[HSE12s] GaSb3N3As (space group P3m1, No. 156) (remark: doubtful: this method may have relaxed the cell to another structure than the given one): electron band mass = 0.16 m₀
[BEEF-vdW] FeIr2Mg3 (space group P4/mmm, No. 123) (remark: not the ground state): E_f = -0.12 eV/atom
[PBEsol] InAl2P3 (space group I-4m2): theoretical min. direct gap = 1.682 eV
[PET-OMAD-S+D3(BJ) (machine-learned potential)] ZrSnPtS6 (space group P3m1, No. 156), applied [1-100]–[0001] shear of +0.75% (remark: doubtful: it relaxed to a cell whose proportions differ from the given one's by over 8%; without LO-TO splitting): top zone-centre optical mode = 360 1/cm
[PBEsol] CaMgSi (space group P63mc, No. 186): C33 = 62.27 GPa, C44 = 47.73 GPa, direction-averaged Drude plasma frequency = 1.514 eV, Drude plasma frequency for light polarized in the basal plane = 1.597 eV, Drude ħω_p (c-axis component) = 1.332 eV, bulk resistivity × MFP, directional mean = 100.7 10⁻¹⁶ Ω m²
[r2SCAN+SOC] Hf2AlC (space group R3m, No. 160): D(E) averaged from about 0.2 eV below to about 0.2 eV above EF = 0.275 states/eV per atom, average Fermi velocity = 5.710 10⁵ m/s
[PBEsol] BaZrN2 (space group P4/nmm): E_f = -1.43 eV/atom
[r2SCAN] VNi (space group P4/mmm, No. 123): volume = 11.6 Å3/atom
[OFR2] Ti4AuCu (space group P4/mmm, No. 123), in the Ti4NiCu lattice: theoretical energy gap = 0.00 eV
[rMS-RPBEl] η-AuSn4 (space group Ccce, No. 68), +0.8% [001] uniaxial strain: D(E) averaged from about 0.2 eV below to about 0.2 eV above EF = 0.433 states/eV per atom
[r2SCAN] YLu3Zr2P6 (space group Amm2, No. 38): a = 5.455 Å, lattice constant b = 5.456 Å, unit-cell edge length c = 16.34 Å, calculated density = 6.704 g/cc, nearest-neighbor distance averaged over all atoms = 2.693 Å, shortest center-to-vertex distance in the Lu coordination polyhedron = 2.699 Å
[PBEsol] ordered AlAs0.4Sb0.6 (space group Imm2, No. 44): theoretical energy gap = 0.89 eV
[SCAN] Sr2GaGe (space group Amm2, No. 38): D(E) averaged from about 0.2 eV below to about 0.2 eV above EF = 0.347 states/eV per atom, average Fermi velocity = 3.753 10⁵ m/s
[LDA] NaSrBi (space group F-43m, No. 216): theoretical min. direct gap = 0.864 eV
[PBEsol] Ta2Nb3VC6 (space group P3m1, No. 156): C33 = 556.4 GPa, C44 = 253.4 GPa, Poisson's ratio (Voigt–Reuss–Hill average) = 0.227, isotropic aggregate VP = 7.868 km s⁻¹, polycrystalline shear wave velocity = 4.674 km s⁻¹, elastic-constant Debye temperature TD = 700.8 K
[PBEsol] roquesite (CuInS2), -3% isotropic strain within the (100) plane: volume = 20.3 Å3/atom; vs measured: unstrained CuInS2 (I-42d): volume 21.20 Å³/atom (diffraction)
[r2SCAN+rVV10] SiO2 (space group P-3m1, No. 164): volume = 9.3 Å3/atom; vs measured: SiO2 (P3221): volume 12.57 Å³/atom (diffraction)
[r2SCAN] Pt5Cu (space group P-62m, No. 189): E_f = 0.00 eV/atom
[optB88-vdW] LiPtGa (space group P63/mmc): E_f = -0.72 eV/atom
[MACE-MPA-0 (machine-learned potential)] CaMg2P2 (space group P-3m1, No. 164): G_Hill = 41.05 GPa, Hill-averaged Young's modulus = 101.5 GPa, C11 = 120.4 GPa, C12 = 47.18 GPa, C13 = 32.82 GPa, C33 = 111.8 GPa
[r2SCAN] V2MoRu (space group Fm-3m, No. 225), in the Nb2MoRu lattice: D(E) averaged from about 0.2 eV below to about 0.2 eV above EF = 0.527 states/eV per atom
[PET-MAD-S 1.6 (machine-learned potential)] SrCaNCl (space group R3m, No. 160): G_Hill = 38.42 GPa, Hill-averaged Young's modulus = 93.53 GPa, energy difference ΔE with respect to the P63mc phase = -5.82 meV/atom, Poisson's ratio (Voigt–Reuss–Hill average) = 0.217, isotropic aggregate VP = 5.518 km s⁻¹, polycrystalline shear wave velocity = 3.317 km s⁻¹
[r2SCAN] ScZr2Al6 (space group P6/mmm, No. 191), in the ScZr2Ga6 lattice: theoretical energy gap = 0.00 eV
[HSE06] ordered NaCuSe0.5Te0.5 (space group P-6m2, No. 187): theoretical energy gap = 0.68 eV
[WC] LiSrZnF6 (space group P312, No. 149), +1.5% isotropic strain within the (0001) plane (remark: without LO-TO splitting): top zone-centre optical mode = 440 1/cm
[PBEsol] Th4N4Cl3F (space group Cm, No. 8): polycrystalline shear wave velocity = 1.444 km s⁻¹, elastic-constant Debye temperature TD = 170.4 K
[HSE06] ZrIn6 (space group Fm-3m) (remark: doubtful: it includes the strain energy of another functional's geometry): E_f = -0.14 eV/atom
[Tersoff (force field)] 4H-Ge (space group P63/mmc), -2.4% uniaxial strain along [11-20]: strain energy = 5.860 meV/atom, tension-positive uniaxial stress = -3.423 GPa
[PBEsol] LaN2 (space group I4/mmm, No. 139) (remark: without LO-TO splitting): top zone-centre optical mode = 1256 1/cm
[PET-OMAD-S (machine-learned potential)] Te (space group C2, No. 5): compression modulus = 33 GPa; vs measured: Te (P3121): bulk modulus 23.3 GPa (298 K)
[r2SCAN] Hf4PbSiAs6 (space group I-42m, No. 121): D(E) averaged from about 0.4 eV below to about 0.4 eV above EF = 0.377 states/eV per atom, G_Hill = 42.99 GPa, Hill-averaged Young's modulus = 114.5 GPa, C11 = 243.6 GPa, C12 = 32.07 GPa, C13 = 63.70 GPa
[HSE06] ZrP2 (space group P6/mmm, No. 191): softest optical mode frequency at q = 0 (negative if unstable) = 100.8 1/cm